Experiment gives MgGa2Se4 (I-4) a band gap of 2.96 eV (defect chalcopyrite-like, tetragonal, powder, 300 K, UV-Vis-NIR diffuse reflectance). defect chalcopyrite magnesium gallium selenide was studied in DFT-HSE06, where its calculated E_g equals 2.98 eV.
MnTiO4 (I41md) was studied in DFT-r2SCAN, where its formation energy equals -2.64 eV atom⁻¹.
Within PBEsol+DMFT at 600 K with a fixed double counting, the Co-Zn compound Co5Zn (P-3m1) (double counting: fixed, kelvin: 600) is found to have a magnetic-ion contribution to the states at the poorer edge of the DMFT gap (0 if there is no gap or a wide band sets it) of 0.0 % and an average long-lived magnetic moment of the Co atoms from DMFT of 1.1 Bohr magnetons.
Within DFT-r2SCAN, YMn6Sn6 (P6/mmm) (remark: the magnetic order is undecided) is found to have a total magnetic moment per atom of 1.60 Bohr magnetons per atom.
Within DFT-HSE06, Y2Be2O5 (yttrium beryllium oxide) (C2/c) is found to have a calculated E_g of 5.99 eV.
Mn1 O6 Sr2 Te1 (I4/m) was studied in r2SCAN+U, where its total magnetic moment per atom equals 0.00 Bohr magnetons per atom.
In experiments on Ca2SiO4 (phase not stated), the formation enthalpy is -538 kcal/mol (298 K). calcium orthosilicate (Ca2SiO4) (Fd-3m) was studied in DFT-r2SCAN, where its formation energy equals -3.10 eV atom⁻¹.
Nb5O11 (niobium oxide) (P-4m2) was studied in DFT-r2SCAN, where its largest atomic magnetic moment equals 0.63 Bohr magnetons, its J_s equals 0.11 T, its unsigned degree of spin polarisation at E_F equals 48 % and its E(lowest non-FM order) − E(FM) equals 154 meV per magnetic atom.
In experiments on FeGe (P213), the volume is 12.89 Å³/atom (diffraction). Within DFT-r2SCAN, hexagonal iron monogermanide is found to have a volume of 14.7 Å3/atom.
the Mg-W-Ni compound MgWNi6 (P4/mmm) was studied in DFT-r2SCAN, where its ρ_calc equals 10.01 g/cc, its cohesive energy per atom equals 4.79 eV atom⁻¹ and its Fermi-level density of states equals 0.171 per eV per atom.
Within r2SCAN+U+rVV10, CdMnWI7 (cadmium manganese tungsten iodide) (C2/m) is found to have a formation energy of -0.55 eV atom⁻¹.
Within DFT-r2SCAN, the Ca-Nb-Fe compound CaNb4Fe8 (P6/mmm) is found to have a formation energy of 0.09 eV atom⁻¹.
LiBi3O6 (lithium bismuth oxide) (P21/c) was studied in r2SCAN+D4, where its total magnetic moment per atom equals 0.00 Bohr magnetons per atom.
Ca2BN2(N3) (C2/m) was studied in r2SCAN+rVV10, where its volume equals 15.0 Å3/atom.
Within DFT-HSE06, KRhTe2 (potassium rhodium telluride) (R-3m) is found to have a calculated E_g of 0.99 eV.
Within r2SCAN+rVV10, the Fe-Co-Ir compound FeCoIr2 (P4/mmm) is found to have a formation energy of -0.05 eV atom⁻¹.
Within DFT-HSE06, Mg2OsH4 (magnesium osmium hydride) (Cmcm) is found to have a calculated E_g of 2.29 eV.
CsCu3O2 (cesium copper oxide) (P-3m1) was studied in DFT-HSE06, where its calculated minimum vertical gap between the valence and conduction bands equals 3.00 eV.
Within DFT-HSE06, Li2HfI6 (lithium hafnium iodide) (R3) is found to have a calculated E_g of 2.85 eV.
Ba3 F4 Se1 (R-3m) was studied in r2SCANh, where its total magnetic moment per atom equals 0.00 Bohr magnetons per atom.
Experiment gives LuOs3B2 (P6/mmm) a volume of 13.16 Å³/atom (diffraction). Within DFT-PBE, LuOs3B2 (lutetium osmium boride) (P6/mmm) is found to have a volume of 13.3 Å3/atom.
Br2 Cr1 Cs1 I1 (P4/mmm) was studied in r2SCAN+U+rVV10, where its formation energy equals -1.29 eV atom⁻¹.
MgAgAs-type ErPtSb was studied in DFT-PBE (remark: 4f moments left out), where its total magnetic moment per atom equals 0.00 Bohr magnetons per atom.
Cl2 Na12 O5 (I4/mmm) was studied in r2SCAN+rVV10, where its calculated E_g equals 2.64 eV.
Within a study of an altermagnet's splitting in HSE06 (with r2SCAN+rVV10's k-mesh correction), RbMn2ScTe4 (Cmme) is found to have a mean AM spin splitting at the HSE06 level of 0.109 eV.
Ge1 Mn2 O6 Ru1 (R-3) was studied in r2SCAN+U, where its volume equals 10.7 Å3/atom.
Li2CrTiO4 (lithium chromium titanium oxide) (Imma) was studied in DFT-r2SCAN, where its formation energy equals -2.62 eV atom⁻¹.
Hf5 Se10 Sn2 Te2 (Pm) was studied in r2SCAN+rVV10, where its calculated E_g equals 0.68 eV.
Co1 Se1 Te1 (P2/m) was studied in DFT-r2SCAN, where its ρ_calc equals 7.40 g/cc, its energy relative to the most stable decomposition products equals 52 meV/atom, its cohesive energy per atom equals 3.37 eV atom⁻¹ and its Fermi-level density of states equals 0.38 per eV per atom.
Within DFT-PBE, TaReGe (tantalum rhenium germanide) (Pnma) is found to have a volume of 16.3 Å3/atom.
K3Cu8S8 (potassium copper sulfide) (C2/m) was studied in r2SCAN+rVV10, where its ρ_calc equals 3.96 g/cc, its energy relative to the most stable decomposition products equals 34 meV/atom, its cohesive energy per atom equals 3.76 eV atom⁻¹ and its Fermi-level density of states equals 0.63 per eV per atom.
Within DFT-PBE, LiVI3 (lithium vanadium iodide) (R3c) is found to have a ρ_calc of 4.87 g/cc, an energy relative to the most stable decomposition products of 86 meV/atom and a cohesive energy per atom of 2.89 eV atom⁻¹.